r2SCAN meta-GGA predicts that AlGaN₂ (R3m) (+0.8% biaxial strain in the (0001) plane) has a cell parameter a of 3.160 Å, a c-axis lattice parameter of 30.64 Å, a ρ_calc of 4.689 g cm⁻³, a mean nearest-neighbour distance of 1.913 Å, a distance from nitrogen to the closest atom in its first coordination shell of 1.885 Å and a longest N bond length in the first coordination shell of 1.961 Å.
WC gives BaAu₂AgZn₂ (P3̄m1) a mean density of states in a window of roughly ±0.2 eV centred on EF of 0.292 states/eV per atom.
HSE06 hybrid DFT predicts that RaSrBr4 (R-3m) (+1% biaxial strain in the (0001) plane) has a theoretical Eg^dir of 5.530 eV.
r2SCAN meta-GGA gives Na₃LiH₄Se₄ (P1) a CBM effective mass of 0.39 m0.
PET-OMat-S (machine-learned potential) gives MgCd₂HgS₄ (I4̄2m) a compression modulus of 53 GPa.
PET-OMAD-S (machine-learned potential) gives titanium dioxide (TiO₂) (Pna2₁) (+2% uniaxial strain along [010], other dimensions held) an E_strain of 3.233 meV atom⁻¹ and a uniaxial stress σ (positive in tension) of 2.132 GPa.
HSE06 hybrid DFT gives MnGaSn (I4mm) (+1.5% biaxial strain in the (001) plane) a theoretical Eg of 0.0 eV.
HSE06 hybrid DFT gives GdSnC (P4/nmm) (on the lattice of GdSnO) a theoretical Eg of 0.0 eV.
MACE-MPA-0 (machine-learned potential) predicts that MgTiAu₂Si₂ (P6̄m2) has an atomic volume of 17 A^3/atom.
r²SCAN+SOC gives La₄Se₃S₃ (Pmc2₁) a directionally averaged hole effective mass (harmonic mean) of 0.601 m0 and a mixing enthalpy with respect to Pnma La₂S₃ and Pnma La₂Se₃ of 11.71 meV atom⁻¹.
DFT (PBEsol) predicts that PbCd₃Se₂S₂ (C2) (+1.5% shear strain between [001] and [010]) has a lowest optical-branch frequency at the BZ center (negative for an imaginary mode) of 32.90 cm^-1, an average high-frequency dielectric constant of 7.224 and a direction-averaged n(0) of 2.688.
r2SCAN meta-GGA gives Ti₃MoSi₂ (Fmm2) (-1% uniaxial strain along [010]) a longest Ti bond length in the first coordination shell of 3.305 Å and an average lateral strain of 0.244 %.
DFT (PBEsol) predicts that ZnGa₂SeSTe₂ (P1) (remark: doubtful) has an εs of 12.
MACE-MPA-0+D3(BJ) (machine-learned potential) predicts that Bi2Se2IBr (Pm) (+2.4% uniaxial strain along [001]) has an E_strain of 1.752 meV atom⁻¹ and a uniaxial stress σ (positive in tension) of 0.695 GPa.
r2SCAN meta-GGA gives CaMgAu₂ (P4/mmm) (+3.6% shear strain between [100] and [001]) a mean nearest-neighbour distance of 2.894 Å, a distance from gold to the closest atom in its first coordination shell of 2.829 Å and a longest Au bond length in the first coordination shell of 3.470 Å.
r2SCAN meta-GGA predicts that K₂BiIO₆ (Fm3̄m) (remark: doubtful: two programs disagree under PBEsol) has a directionally averaged hole effective mass (harmonic mean) of 0.621 m0.
DFT (PBEsol) gives AlBN₂ (P4̄m2) (-1% biaxial strain in the (001) plane) a lowest optical-branch frequency at the BZ center (negative for an imaginary mode) of 225.0 cm^-1, a Tr(κL)/3 at 300 K of 143.0 W/m·K, a phonon thermal conductivity κph in the plane normal to c at 300 K of 166.8 W/m·K, a lattice thermal conductivity κL along c at 300 K of 95.29 W/m·K and a Tr(κL)/3 at 300 K with zero isotopic mass variance of 146.6 W/m·K.
HSE06 hybrid DFT gives BaCuSi (P-6m2) an atomic volume of 25 A^3/atom.
DFT (PBEsol) predicts that SbInS₃ (P2₁/m) has a theoretical Eg of 0.7 eV.
LDA (VWN) gives Sr2AlNbO6 (Fm-3m) (+1% biaxial strain in the (110) plane) a theoretical Eg^dir of 2.910 eV.
DFT-LDA gives Ca₂Mg₃Al (R3̄m) a mean density of states in a window of roughly ±0.2 eV centred on EF of 0.662 states/eV per atom.
EAM (force field) gives Pd₃Au (I4/mmm) (at 2 GPa) a lowest optical-branch frequency at the BZ center (negative for an imaginary mode) of 116.7 cm^-1.
AM05 predicts that HfCo₂Ga (Fm3̄m) (-3% uniaxial strain along [111]) has a net spin moment of 0.2 μ_B/atom. Experimentally, unstrained HfCo2Ga (Fm-3m) has a saturation moment per atom of 0.15 μB.
HISS predicts that BaCaBeSb₂ (Cmc2₁) (+1.6% biaxial strain in the (100) plane, other dimensions held) has a theoretical Eg of 0.9 eV.